First-principles data

When tetragonal TaP (tantalum phosphide) (I4$_{1}$md) is calculated with DFT (r2SCAN), the bulk elastic modulus is 215 GPa. When it is measured, the bulk modulus is 225 GPa (synchrotron XRD in a diamond anvil cell).
When AgCdGaTe3 (Cm) is calculated with DFT (r2SCAN), the bulk elastic modulus is 43 GPa.
We ran DFT (r2SCAN) on orthorhombic AlCu$_{2}$Zr$_{2}$ (Cmmm) and found that its bulk elastic modulus is 120 GPa.
We ran DFT (r2SCAN) on Rh3ZnAl2 (P-3m1) and found that its bulk elastic modulus is 210 GPa.
We ran r2SCAN+rVV10 on rhombohedral AsSSc$_{2}$ (R$\bar{3}$m) and found that its bulk elastic modulus is 99 GPa.
We ran DFT (r2SCAN) on monoclinic EuK$_{3}$O$_{8}$P$_{2}$ (P2$_{1}$/m) and found that its bulk elastic modulus is 57 GPa.
When orthorhombic GeRh$_{5}$Ta$_{2}$ (Pbam) is calculated with DFT (r2SCAN), the bulk elastic modulus is 259 GPa.
When tetragonal In$_{2}$Se$_{2}$Te (I4$_{1}$md) is calculated with DFT (r2SCAN), the bulk elastic modulus is 17 GPa.
We ran DFT (r2SCAN) on monoclinic BaO$_{6}$Sr$_{5}$ (C2/m) and found that its bulk elastic modulus is 89 GPa.
We ran r2SCAN+rVV10 on orthorhombic InTi$_{2}$V (Cmcm) and found that its bulk elastic modulus is 109 GPa.
When Mg3TeO6 (R-3) is calculated with DFT (r2SCAN), the bulk elastic modulus is 137 GPa.
When monoclinic Ag$_{2}$GeS$_{3}$TeZn (Cm) is calculated with DFT (r2SCAN), the bulk elastic modulus is 58 GPa.
We ran DFT (r2SCAN) on CaYNi (Cmcm) and found that its bulk elastic modulus is 38 GPa.
When tetragonal HfO$_{32}$Zr$_{15}$ (I$\bar{4}$2m) is calculated with DFT (r2SCAN), the bulk elastic modulus is 189 GPa.
We ran DFT (r2SCAN) on orthorhombic CoGaGe$_{2}$ (Cmcm) and found that its bulk elastic modulus is 117 GPa.
We ran DFT (r2SCAN) on hexagonal potassium hexafluorogermanate (P6$_{3}$mc) and found that its bulk elastic modulus is 29 GPa.
We ran DFT (LDA) on tetragonal B$_{2}$W$_{3}$ (P4/mbm) and found that its bulk elastic modulus is 365 GPa.
When GeSbSe (C2/m) is calculated with r2SCAN+D4, the bulk elastic modulus is 23 GPa.
We ran DFT (r2SCAN) on tetragonal Al$_{5}$Mn$_{2}$V (I4/mmm) and found that its bulk elastic modulus is 109 GPa.
We ran DFT (r2SCAN) on trigonal Co$_{6}$H (P$\bar{3}$1m) and found that its bulk elastic modulus is 217 GPa.
When trigonal Li$_{2}$N$_{2}$Sn (P$\bar{3}$m1) is calculated with DFT (r2SCAN), the bulk elastic modulus is 127 GPa.
We ran DFT (r2SCAN) on orthorhombic C$_{2}$CeNi (Amm2) and found that its bulk elastic modulus is 140 GPa.
We ran r2SCAN+rVV10 on monoclinic BiCaSe$_{4}$Y (P2/m) and found that its bulk elastic modulus is 45 GPa.
When Ca2ZrTiGe2O10 (P-1) is calculated with r2SCAN+rVV10, the bulk elastic modulus is 123 GPa.
When TiAg2 (P4/nmm) is calculated with DFT (r2SCAN), the bulk elastic modulus is 109 GPa.
When V6CoPd (P4/mmm) is calculated with DFT (r2SCAN), the bulk elastic modulus is 162 GPa.
We ran r2SCAN+U on Ca24Co5TiO36 (P-3) and found that its bulk elastic modulus is 124 GPa.
We ran DFT (r2SCAN) on ScCo3Al2 (P-3m1) and found that its bulk elastic modulus is 134 GPa.
When monoclinic CeO$_{3}$Rb$_{2}$ (C2/m) is calculated with DFT (r2SCAN), the bulk elastic modulus is 65 GPa.
When monoclinic AsNd5Se5 (C2/m) is calculated with DFT (r2SCAN), the bulk elastic modulus is 63 GPa.
We ran DFT (r2SCAN) on NpNi2 (Fd-3m) and found that its bulk elastic modulus is 131 GPa.
We ran DFT (r2SCAN) on tetragonal Al$_{5}$Ni$_{2}$Ta (I4/mmm) and found that its bulk elastic modulus is 154 GPa.